DFT results

Q: What does DFT (PBEsol) give for the (010) surface of orthorhombic NiGe (Pnma) (3.4 Å film)?
A: The average nearest-neighbour interatomic distance is 2.354 Å, the film thickness measured between the outermost atomic centers is 2.620 Å and the min. internuclear distance is 2.354 Å.

Q: What does LDA (VWN) give for Zr2Ti3Nb (P-6m2, hexagonal) (remark: doubtful: it includes the strain energy of another functional's geometry)?
A: The mixing energy relative to ZrTi2 and ZrNb2 in the P-6m2 structure is 16.64 meV per atom.

Q: What does DFT (PBE) give for a (100) slab of Ta2Si (I4/mcm, tetragonal) (thickness t = 9.2 Å) (remark: doubtful: it includes the strain energy of another functional's geometry)?
A: The surface energy is 3.14 J m⁻².

Q: What does r2SCAN+D3(BJ)+SOC give for a 2D form of W2NbS4Se2 (Cm, monoclinic) (2-layer slab) (remark: doubtful: it includes the strain energy of another functional's geometry)?
A: The energy of cleavage is 0.48 J m⁻².

Q: What does DFT (PBEsol) give for GaAlNAs (P3m1, trigonal)?
A: The D(E) averaged from about 0.2 eV below to about 0.2 eV above E_F is 0.105 states/eV per atom.

Task: estimate the DFT (PBEsol) result for a (110) slab of B1 ZrN (thickness t = 9.7 Å) (remark: doubtful: it includes the strain energy of another functional's geometry).
Answer: surface energy 2.81 J m⁻²

Q: What does DFT (PBEsol) give for the (10-10) surface of Hf2TaC3 (P-3m1) (11.1 Å film)?
A: The average nearest-neighbour interatomic distance is 2.168 Å, the film thickness measured between the outermost atomic centers is 9.872 Å and the min. internuclear distance is 2.051 Å.

Q: What does r2SCAN meta-GGA give for Va_Mo⁰ in MoAl5 (R-3c, rhombohedral) (Al-rich limit, 48-atom supercell)?
A: The E_f is 1.63 eV.

Q: What does DFT (PBE) give for a (010) slab of SrCl2 (Pnnm, orthorhombic) (thickness t = 6.6 Å)?
A: The ionization potential is 7.53 eV.

Task: estimate the rVV10 result for a 2D form of CuCrBr4 (P2/m, monoclinic) (number of layers: 1).
Answer: net magnetization 0.50 μB/atom

Task: estimate the r2SCAN+rVV10 result for a 2D form of SnSSe (P3m1, trigonal) (number of layers: 1).
Answer: calculated band-gap energy 1.20 eV
In experiments on SnSSe (alloy, P-3m1), the band gap is 1.59 eV (nanostructure, diffuse reflectance).

Task: estimate the DFT (PBEsol) result for a neutral Ga vacancy (next to 5 Al and 7 Ga) in GaAl (Pm) (32-atom cell).
Answer: mean radial shift ⟨Δr⟩ of the defect's first neighbours (negative if inward) -0.078 Å and maximum host-atom displacement Δr_max 0.151 Å

Task: estimate the LDA+U result for MnCoF4 (Cmm2, orthorhombic).
Answer: highest spin moment of any atom 4.637 μB

Q: What does SevenNet-l3i5 (machine-learned potential) give for ZrNiSi2 (Pmn2_1, orthorhombic) (remark: without LO-TO splitting)?
A: The highest phonon wavenumber at q = 0 (without LO–TO splitting) is 415 cm-1.

Q: What does DFT (PBE) give for a neutral P-on-Se antisite (4-fold site) in NaPSe2 (C2/m) (32-atom cell, from the pure elements)?
A: The E_f is 0.99 eV.

Q: What does HSE06 hybrid DFT give for Ge7Si5 (P3m1, trigonal)?
A: The calculated maximum gap around the Fermi energy is 0.865 eV and the calculated gap between the highest occupied and lowest unoccupied levels is 0.865 eV.